First-principles data

Q: What does HSE give for triclinic Sr2Al7GaS14 (P1)?
A: The volume is 24.5 Å3/atom.

Task: estimate the LDA result for trigonal HgMnSeTe (P3m1) (remark: not the ground state; doubtful: it includes the strain energy of another functional's geometry).
Answer: enthalpy of formation 0.07 eV per atom

Q: What does r²SCAN give for monoclinic HfPbGe2O8 (C2/m)?
A: The volume is 11.3 Å3/atom.

Q: What does GGA-PBEsol give for orthorhombic Sr2Au2ZnSi5 (Amm2) (+0.5% uniaxial strain along [100])?
A: The average DOS within approximately ±0.2 eV of the Fermi level is 0.363 states/eV per atom, the E_strain is 0.089 meV atom⁻¹ and the tension-positive uniaxial stress is 0.349 GPa.

Task: estimate the GGA-PBEsol result for Co3Pt6NiPd2 (P-1).
Answer: bulk modulus B0 250 GPa

Task: estimate the GGA-PBEsol result for BaCu2SiS4 (I-42m).
Answer: stiffness matrix element C13 53.36 GPa, stiffness matrix element C33 68.32 GPa, stiffness matrix element C44 19.14 GPa, Voigt-Reuss-Hill Poisson ratio ν_VRH 0.370, longitudinal wave speed cL in a polycrystal 4.638 km/s and shear sound speed (polycrystalline) 2.107 km/s

Q: What does EAM (force field) give for rhombohedral W4Mo3 (R3m)?
A: The stiffness matrix element C44 is 145.5 GPa, the Voigt-Reuss-Hill Poisson ratio ν_VRH is 0.291, the longitudinal wave speed cL in a polycrystal is 5.622 km/s, the shear sound speed (polycrystalline) is 3.050 km/s and the θD^el is 403.1 K.

Q: What does LDA give for PbCdSn2Te4 (P2/m) (-2.4% uniaxial strain along [001])?
A: The volume is 29.8 Å3/atom.

Q: What does r²SCAN give for rhombohedral Be3CdSeTe3 (R3m)?
A: The enthalpy of formation is -0.48 eV per atom.

Q: What does OFR2 give for MoAu3Zn2 (P4/mmm)?
A: The average DOS within approximately ±0.2 eV of the Fermi level is 0.429 states/eV per atom.

Task: estimate the LDA result for cubic WMoCoAl (F-43m).
Answer: volume 13.5 Å3/atom

Task: estimate the HSE result for triclinic LuMoO4Br (P-1) (-0.8% uniaxial strain along [001]).
Answer: theoretical lowest direct bandgap 3.324 eV, E_strain 0.346 meV atom⁻¹ and tension-positive uniaxial stress -0.790 GPa

Task: estimate the PET-OMAD-S (machine-learned potential) result for tetragonal BaMg2H6 (P4/mmm).
Answer: enthalpy of formation -0.35 eV per atom

Task: estimate the HSE result for tetragonal Sc2IrAg (P4/mmm).
Answer: volume 18.0 Å3/atom

Task: estimate the r²SCAN result for monoclinic Rb2TlInO4 (P2/m) (-2% biaxial strain in the (010) plane).
Answer: largest In–ligand distance in the first coordination shell 2.265 Å and relative change in the (010) interplanar spacing 1.767 %

Q: What does MACE-MPA-0 (machine-learned potential) give for tetragonal YCuAl5 (P4/mmm) (remark: without LO-TO splitting)?
A: The maximum zone-center phonon frequency (no LO-TO splitting) is 318 cm^-1.

Q: What does HSE give for rhombohedral Pt3In4 (R-3m) (on the lattice of Rh3In4)?
A: The theoretical bandgap is 0.00 eV.

Task: estimate the LDA result for ReMo2S4SeTe (Cm).
Answer: average DOS within approximately ±0.4 eV of the Fermi level 0.558 states/eV per atom

Q: What does r²SCAN give for orthorhombic cobalt monogermanide (Pnma) (-3% biaxial strain in the (010) plane)?
A: The volume is 12.8 Å3/atom.

Q: What does LDA give for cubic MgBe3Te4 (P-43m)?
A: The low-frequency dielectric constant is 8.7.

Q: What does GGA-PBEsol give for orthorhombic CaMg2CdO4 (Cmmm) (+3% biaxial strain in the (001) plane) (remark: without LO-TO splitting)?
A: The maximum zone-center phonon frequency (no LO-TO splitting) is 538 cm^-1.

Task: estimate the HSE result for rhombohedral zinc nitride (R-3c) (remark: doubtful: it includes the strain energy of another functional's geometry).
Answer: enthalpy of formation 0.13 eV per atom
As measured, Zn3N2 (cubic, Ia-3) has a formation enthalpy of -23 kJ/mol, or -0.0477 eV/atom.

Q: What does r2SCAN+D4 give for CdZn3SeTe3 (R3m)?
A: The frequency of the lowest Γ-point optical mode (negative values denote imaginary frequencies) is 30.26 cm^-1, the mean high-frequency relative permittivity is 7.484 and the long-wavelength index of refraction (isotropic average) is 2.736.

Task: estimate the mBJ result for tetragonal Sc2GeMoO8 (I-4).
Answer: theoretical bandgap 2.98 eV

Q: What does MACE-MPA-0 (machine-learned potential) give for Li2BaHfO4 (I-42m)?
A: The frequency of the lowest Γ-point optical mode (negative values denote imaginary frequencies) is 120.0 cm^-1.

Task: estimate the HSE06+D3(BJ) result for 1T-PdSe2 (P-3m1) (at 4 GPa).
Answer: volume 17.8 Å3/atom
As measured, PdSe2 (Pbca) at ambient pressure has a volume of 21.20 Å³/atom (diffraction).

Q: What does LDA give for BaSrO4 (Cmmm) (+0.5% biaxial strain in the (100) plane)?
A: The E_strain is 0.455 meV atom⁻¹ and the average in-plane stress (σxx + σyy)/2 (tensile > 0) is 0.995 GPa.

Q: What does r²SCAN give for tetragonal CuIn2 (P4/nmm) (on the lattice of AuIn2)?
A: The average distance from each atom to its closest neighbor is 2.874 Å and the mean bond length between the Cu site and its 9 nearest neighbours is 2.809 Å.

Task: estimate the sX-LDA result for HfOsIrAl (F-43m).
Answer: theoretical bandgap 0.28 eV

Task: estimate the GGA-PBEsol result for hexagonal niobium monotelluride (P-6m2).
Answer: volume 21.0 Å3/atom

Q: What does AM05 give for tetragonal Mn2AuGe (P4/mmm)?
A: The enthalpy of formation is 0.03 eV per atom.

Task: estimate the r²SCAN result for monoclinic Li2In2S3Se (C2).
Answer: mean interatomic distance between indium and its 4 nearest neighbouring atoms 2.506 Å